DFT results

As measured, unstrained NiSi2 (Fm-3m) has a volume of 13.17 Å³/atom (diffraction). We ran r²SCAN on CaF2-type NiSi$_{2}$ (biaxially strained by +2.4% in the (111) plane) and found that its cell volume per atom is 13.4 Å3/atom.